Computed values

AK13 run on Zn3STe2 in P3m1, [1-100] axis strained uniaxially by +1% finished: calculated minimum direct band gap = 1.388 eV
MN12-SX run on Cs3AsS4 in I-43m finished: calculated minimum direct band gap = 3.133 eV, hole conductivity effective mass (directional harmonic mean) = 2.449 m₀
HSE06+D3(BJ) run on ordered Ti0.8Zr0.2Se2 in P-3m1 (remark: doubtful) finished: calculated minimum direct band gap = 0.741 eV
r2SCAN run on BaYLiSSe2 in Cmcm finished: calculated minimum direct band gap = 2.227 eV
PBEsol run on PtSeO4 in Cmcm, 7.5 GPa finished: calculated minimum direct band gap = 0.653 eV
HSE06 run on AlB3As4 in R3m, [1-100] axis strained uniaxially by +1% finished: calculated minimum direct band gap = 1.573 eV, strain-induced change in total energy = 1.123 meV atom⁻¹, axial stress under uniaxial loading (tensile positive) = 2.297 GPa
LDA run on SrCu6F8 in R-3 finished: calculated minimum direct band gap = 0.493 eV
B1WC run on LaScO3 (lanthanum scandate) in Imma, using the LaYO3 cell parameters finished: calculated minimum direct band gap = 4.987 eV [expt.: unstrained LaScO3 (Pnma): band gap 6.0 eV (onset of optical conductivity)]